r²SCAN run on BaRuCoO6 in P-31m finished: net magnetization = 0.3 μB per atom
LDA run on trigonal W4Se5Te3 in P3m1, +1% equibiaxial strain in (0001) finished: E(ε) − E(0) = 2.736 meV atom⁻¹, mean in-plane normal stress in the tension-positive convention = 2.057 GPa
GGA-PBEsol run on ZrTiGeSi3 in C2, +3.6% uniaxial strain along [001], other dimensions held finished: theoretical band gap Eg = 0.0 eV
HSE run on tetragonal La8AsP3Sb4 in I4/mmm finished: second-order elastic constant C44 = 28.39 GPa, VRH Poisson's ratio = 0.241, vL (polycrystal) = 4.483 km/s, transverse elastic wave velocity in the polycrystal = 2.619 km/s, θD from elastic constants = 273.6 K
M08-HX run on trigonal zinc oxide in P3m1, (0001) in-plane biaxial strain of +3.6%, no out-of-plane cell relaxation finished: strong-absorption onset (α = 10 μm⁻¹) = 5.734 eV, optical reflectance for 589 nm light = 7.128 %, optical constant n at 589 nm = 1.728, absorption index k at 589 nm = 0.000, optical constant n at 193 nm = 1.914, absorption index k at 193 nm = 0.336 [observed: unstrained ZnO (P63mc): refractive index = 2.02]
GGA-PBEsol run on orthorhombic InScN2 in Pmc2_1, at the lattice parameters of InGaN2 finished: bulk modulus B0 = 217 GPa
GGA-PBEsol run on L12 CrPt3 in Pm-3m, -1.5% biaxial strain in the (110) plane finished: atomic volume = 14 Å³ per atom [observed: unstrained CrPt3 (Pm-3m): volume = 14.52 Å³/atom (diffraction)]
HSE run on Y5NiSe4 in I4/m, +2.4% biaxial strain in the (001) plane finished: atomic volume = 25 Å³ per atom